Q: What does r2SCAN meta-GGA give for zinc hexafluorotitanate (Fm-3m) ((001) biaxial strain, ε_∥ = +3%, ε_⊥ = 0)?
A: The static dielectric constant is 11.

Task: estimate the GGA-PBEsol result for NaAg3TiS4 (P-43m) (remark: without LO-TO splitting).
Answer: highest zone-center phonon frequency 389 cm-1

Task: estimate the r2SCAN meta-GGA result for Cu4SSeTe2 (P3m1) (under biaxial strain of +1% in the (10-10) plane).
Answer: volume 22 Å³/atom

Task: estimate the r2SCAN meta-GGA result for Cu5Ga (Cmmm) (remark: doubtful: it includes the strain energy of another functional's geometry).
Answer: formation energy -0.1 eV/atom

Q: What does HSE06 hybrid DFT give for CdBe3SeTe3 (Amm2)?
A: The volume is 24 Å³/atom.

Task: estimate the GGA-PBEsol result for Mg2Sc2Ni (I4/mmm) ((001) biaxial strain, ε_∥ = +2%, ε_⊥ = 0).
Answer: density of states within about 0.2 eV of the Fermi level 0.557 states/eV per atom, energy relative to the unstrained cell 6.988 meV/atom and mean in-plane stress, positive in tension 2.806 GPa

Q: What does PET-OMat-S (machine-learned potential) give for La4NiIr3 (Pm)?
A: The bulk modulus is 44 GPa.

Task: estimate the GGA-PBEsol result for Ga3AlN3Sb (R3m).
Answer: formation energy -0.1 eV/atom

Q: What does HSE06 hybrid DFT give for TiMo2NbC2 (Pm)?
A: The calculated band gap is 0.0 eV.

Task: estimate the GGA-PBEsol result for HfZrMo2 (P4/mmm).
Answer: resistivity times mean free path, ρλ (in the basal plane) 4.303 10⁻¹⁶ Ω m² and resistivity times mean free path, ρλ (along c) 4.129 10⁻¹⁶ Ω m²

Task: estimate the MACE-MPA-0 (machine-learned potential) result for RhCu2Mg3 (P4/mmm) (remark: without LO-TO splitting).
Answer: highest zone-center phonon frequency 276 cm-1

Task: estimate the HSE06 hybrid DFT result for pyrite-type SnO2 (Pa-3) (+0.75% shear strain between [110] and [001]) (remark: without LO-TO splitting).
Answer: highest zone-center phonon frequency 670 cm-1
Experimentally, unstrained SnO2 (rutile, P42/mnm) has a highest zone-centre phonon of 779.5 cm⁻¹ (powder, 80 K, Raman spectroscopy).

Task: estimate the r2SCAN meta-GGA result for Mo2PtNi (Pmm2) (on the lattice of Mo2PtAg).
Answer: mean distance to the nearest neighbour 2.726 Å and mean distance from the Ni site to its 12 nearest neighbours 2.795 Å

Q: What does PET-MAD-S 1.6 (machine-learned potential) give for Tl4GeSb2Te (I-42m)?
A: The shear modulus (Hill average) is 13.98 GPa, the Young's modulus (Hill average) is 37.52 GPa, the elastic constant C11 is 50.00 GPa, the elastic constant C12 is 33.27 GPa, the elastic constant C13 is 34.28 GPa and the elastic constant C33 is 51.45 GPa.

Task: estimate the HSE06 hybrid DFT result for Mg2Ag4Si2Se5S3 (P1) (remark: doubtful: it includes the strain energy of another functional's geometry).
Answer: energy of mixing from MgAg2SiSe4 and MgAg2SiS4 in the Pmn21 structure 7.686 meV/atom

Q: What does r2SCAN meta-GGA give for Cd2GeSiAs4 (I-4) (6 GPa)?
A: The volume is 23 Å³/atom.

Q: What does rev-vdW-DF2 give for WTi3SSe7 (P3m1)?
A: The density of states within about 0.4 eV of the Fermi level is 0.397 states/eV per atom.

Task: estimate the r2SCAN meta-GGA result for TiS2 (P21/c).
Answer: volume 18 Å³/atom
In the lab, TiS2 (C2/m) shows a volume of 39.12 Å³/atom (diffraction).

Task: estimate the r2SCAN meta-GGA result for cadmium indium sulfide (P-42m).
Answer: calculated band gap 1.9 eV
In the lab, CdIn2S4 (thiospinel, Fd-3m) shows a band gap of 2.3 eV (powder, UV-vis/NIR diffuse reflectance).

Q: What does r2SCAN meta-GGA give for AgPbP (R3m)?
A: The mean electron effective mass is 0.08 m_e.

Q: What does r2SCAN meta-GGA give for Ag2Rh5 (I4/mmm) (+1% uniaxial deformation along [001])?
A: The lattice constant a is 2.712 Å, the lattice constant c is 28.05 Å, the density is 11.75 g/cm³, the mean distance to the nearest neighbour is 2.672 Å, the shortest distance from Ag to its first shell of neighbours is 2.712 Å and the longest distance from Ag to its first shell of neighbours is 2.960 Å.

Q: What does r2SCAN meta-GGA give for tetragonal strontium hafnate (I4/mcm) ((110) biaxial strain, ε_∥ = +1.5%, ε_⊥ = 0)?
A: The energy relative to the unstrained cell is 8.087 meV/atom and the mean in-plane stress, positive in tension is 6.083 GPa.

Task: estimate the GGA-PBEsol result for Ti2ZrMo2 (R-3m).
Answer: lowest optical phonon at the zone centre (negative if imaginary) 134.6 cm⁻¹, resistivity from phonons at 300 K (in the basal plane) 70.08 μΩ cm, resistivity from phonons at 300 K (along c) 38.16 μΩ cm, electron-phonon coupling constant λ 0.971 and electrons' mean free path at 300 K 1.861 nm

Q: What does r2SCAN+D3(BJ) give for Sb2Se2Te (R3m) (-1% uniaxial deformation along [0001])?
A: The energy relative to the unstrained cell is 0.290 meV/atom and the uniaxial stress, positive in tension is -0.324 GPa.